Simulation summary

B$_{2}$O$_{3}$-I, starting from the P3121 structure
functional: DFT (r2SCAN)
average volume per atom: 9 Å³ per atom
measured: volume = 9.05 Å³/atom (diffraction)

C$_{6}$H$_{6}$BrN (space group P2$_{1}$/m), P = 1.5 GPa
functional: MS1
remark: doubtful
hole effective mass (harmonic mean over directions): 4.370 mₑ

Fe9Co2Mn (space group P4/mmm)
functional: DFT (PBEsol)
magnetic moment per atom: 2.0 μB per atom

Co3Pd (space group P-6m2), on the lattice of Co3Ni
functional: DFT (r2SCAN)
magnetic moment per atom: 1.4 μB per atom

Hf$_{2}$SnS$_{4}$Te$_{2}$ (space group P3m1)
functional: r2SCAN+D3(BJ)
lattice parameter a: 3.748 angstrom
c lattice constant: 18.75 angstrom
D$_{calc}$: 6.255 g/cm³
nearest-neighbor distance averaged over all atoms: 2.634 angstrom
minimum first-shell coordination distance d$_{min}$ of S: 2.525 angstrom
longest center-to-vertex distance in the S coordination polyhedron: 2.601 angstrom

LuFeGa$_{5}$ (space group P4/mmm)
functional: PBEsol+DMFT
maximum dynamically screened moment of a d shell in the paramagnetic state: 0.323 μ_B
largest instantaneous d-electron local moment: 1.726 μ_B
quasi-particle mass in units of the bare band mass: 1.278

Sr$_{4}$CuAuBi$_{2}$ (space group P4/mmm)
functional: MACE-MPA-0 (machine-learned potential)
isotropic shear modulus μ (Hill approximation): 15.65 GPa
VRH Young's modulus: 39.39 GPa
elastic tensor component C$_{11}$: 46.73 GPa
elastic tensor component C$_{12}$: 22.49 GPa
elastic tensor component C$_{13}$: 12.47 GPa
elastic tensor component C$_{33}$: 56.29 GPa

MgCuS$_{2}$ (space group P3m1)
functional: DFT (PBEsol)
average volume per atom: 20 Å³ per atom

NpCuSe$_{2}$ (space group P2$_{1}$/c)
functional: OFR2
remark: doubtful: it includes the strain energy of another functional's geometry
ΔH$_{f}$: -0.9 eV atom⁻¹

La$_{4}$O$_{3}$ (space group I4/mmm)
functional: TPSS
average DOS within approximately ±0.2 eV of the Fermi level: 0.670 states/eV per atom

CsNaInBi (space group R3m)
functional: optB86b-vdW
hole effective mass (harmonic mean over directions): 0.374 mₑ

TaNb$_{2}$WSe$_{8}$ (space group P$\bar{6}$m2)
functional: hybrid DFT (HSE06)
computed band gap E$_{g}$: 0.0 eV

MoFeIr2 (space group P4/mmm), +1.2% uniaxial strain along [001]
functional: optB86b-vdW
average volume per atom: 14 Å³ per atom

PdCu$_{2}$In$_{2}$ (space group R$\bar{3}$m)
functional: hybrid DFT (HSE06)
computed band gap E$_{g}$: 0.0 eV

CdSnTe2 (space group P4/mmm)
functional: DFT (PBEsol)
bulk modulus: 52 GPa

Cu4S3 (space group I41/amd)
functional: DFT (PBEsol)
remark: doubtful: the average over energy may be far from the value at the Fermi level itself, and can even change the other way
average DOS within approximately ±0.4 eV of the Fermi level: 0.404 states/eV per atom

TaWMoCo$_{5}$ (space group Amm2)
functional: optB88-vdW
average DOS within approximately ±0.2 eV of the Fermi level: 1.052 states/eV per atom
spin polarization ratio near the Fermi energy: 5.94 %
maximum site-projected spin moment: 0.460 μ_B

Hf$_{3}$SiO (space group Cmcm)
functional: HISS
computed band gap E$_{g}$: 0.0 eV

CuAl$_{2}$O$_{4}$ (space group Fd$\bar{3}$m), P = 9 GPa
functional: DFT (r2SCAN)
computed band gap E$_{g}$: 0.0 eV

Gd$_{3}$Si$_{2}$ (space group P4/mbm)
functional: DFT (r2SCAN)
average volume per atom: 24 Å³ per atom

Hf$_{2}$TiVO$_{8}$ (space group Immm)
functional: DFT (r2SCAN)
maximum site-projected spin moment: 1.003 μ_B
ΔE vs. Imm2 order: 0.215 meV/atom

ilmenite ZnSnO$_{3}$
functional: hybrid DFT (HSE06)
lattice parameter a: 5.301 angstrom
c lattice constant: 14.14 angstrom
D$_{calc}$: 6.720 g/cm³
nearest-neighbor distance averaged over all atoms: 2.036 angstrom
minimum first-shell coordination distance d$_{min}$ of O: 2.035 angstrom
longest center-to-vertex distance in the O coordination polyhedron: 2.308 angstrom
measured: a = 5.284, c = 14.091 Å (powder, X-ray diffraction)

MnFePt$_{3}$Ni$_{3}$ (space group C2/m)
functional: DFT (r2SCAN)
magnetic moment per atom: 1.3 μB per atom

KLi2LaCl6 (space group R3)
functional: hybrid DFT (HSE06)
average volume per atom: 26 Å³ per atom